DFT results

ordered K0.5Li1.5Se [P-3m1] by r2SCAN+rVV10 → net moment 0.00 μB/atom
La2NiIrSi2 [Imm2] by r2SCAN+rVV10 → net moment 0.00 μB/atom
Zr3S2 [R32] by r2SCAN → density 5.55 g/cm³, cohesive energy 5.82 eV/atom, states at Fermi level 0.361 per eV per atom
Na5LuW4O16 [P2/m] by r2SCAN → density 5.64 g/cm³, cohesive energy 5.81 eV/atom
KBaHg2Pb2 [P-6m2] by PBE → volume 33.7 Å³/atom
Zr4CN3 [P4/mmm], no spin by r2SCAN → energy of formation -1.73 eV/atom
Li2CuSiP [Imm2] by r2SCAN → calculated band gap 0.00 eV
BiSI [Pmmn] by a calculation of effective masses (r2SCAN on HSE06+D3's structure, without spin-orbit coupling) → hole mass in the lightest direction 0.23 mₑ, hole mass in the heaviest direction 1.59 mₑ, holes' distance to the next band at their edge 0.66 eV, electrons' least distance to the next band, among the states near their edge 0.00 eV, holes' least distance to the next band, among the states near their edge 0.00 eV
InZrS2 [R-3m] by PBE → density 4.69 g/cm³, energy above competing phases 40 meV/atom, cohesive energy 4.79 eV/atom, states at Fermi level 0.52 per eV per atom
LaZnPO [P4/nmm] by r2SCAN → electronic permittivity 8.19, lowest optical vibration at Γ 63 cm⁻¹, highest vibration at Γ, with the longitudinal shift 546 cm⁻¹, mean frequency of the polar vibrations 133 cm⁻¹
normal spinel MgIn2S4 by r2SCAN+rVV10 → static permittivity 11.2
LuAgO2 [P63/mmc] by r2SCAN → calculated band gap 2.53 eV
LiBaScF6 [F-43m] by HSE06 → calculated least direct gap 9.22 eV
YPt2 [Cmcm] by r2SCAN → net moment 0.00 μB/atom
Li2MnF6 [P321] by derived from harmonic phonons (r2SCAN+U, with PBEsol+U's Born charges) → harmonic heat capacity per volume at 298 K by r2SCAN+U 3.21 MJ/(m³·K)
Rb2Ca2TeO6 [C2/m] by AMSET (r2SCAN's bands fitted to HSE06's, with spin-orbit coupling) → mobility with 10¹⁹ holes per cm³ at 300 K by AMSET 1 cm²/(V s), rate at which polar phonons scatter holes in the pure crystal at 300 K 461.5 per ps, share of polar phonons in the pure crystal's scattering of holes at 300 K 95 %
Tl4Sn2SiO3(PO4)2 [P21] by r2SCAN → electronic permittivity by r2SCAN 4.00
alpha-LiBO2 by r2SCAN → volume 9.2 Å³/atom; vs experiment: volume = 9.26 Å³/atom (diffraction)
Rb2PdH3Br3 [P31m] by r2SCAN → energy of formation -0.86 eV/atom
Sb2OS2 [P21/m] by r2SCAN+D4 → energy of formation -0.65 eV/atom
LiCaLaSe3 [Cmcm] by r2SCAN+rVV10 → energy of formation -2.07 eV/atom
BiIBr2 [C2/m] by r2SCAN+D3 → density 5.36 g/cm³
HgAs2O6 [P63/mcm] by r2SCAN, averaged at 300 K → mean hole mass 2.33 mₑ
ordered SrMg1.2Hg0.8P2 [C2/m] by DD-r2SCANH with spin-orbit coupling → excess of the least direct gap over the band gap by DD-r2SCANH 0.02 eV
KCuO2 [Cmcm] by r2SCAN → energy of formation -1.06 eV/atom
NiGeSi2 [P-3m1] by r2SCAN+rVV10 → energy of formation -0.25 eV/atom
Tl4CaBr6 [C2/m] by r2SCAN+rVV10 → density 5.52 g/cm³, energy above competing phases 44 meV/atom, cohesive energy 3.15 eV/atom
Rb2Zn10P3I13 [Cm] by HSE06 → calculated least direct gap 3.20 eV
Sn(SO4)Br2 [P-1] by r2SCAN+rVV10 → volume 21.0 Å³/atom
Pt4Se2SCl2 [I-4m2] by HSE06 → calculated band gap 1.70 eV
half-Heusler CuCdSb by r2SCAN → density 7.87 g/cm³, energy above competing phases 37 meV/atom, cohesive energy 2.54 eV/atom, states at Fermi level 0.28 per eV per atom
bct-BN by HSE06 → calculated least direct gap 7.36 eV; vs experiment: BN (hexagonal layered, P63/mmc): smallest direct gap = 6.36 eV (film, 300 K, photocurrent excitation spectroscopy)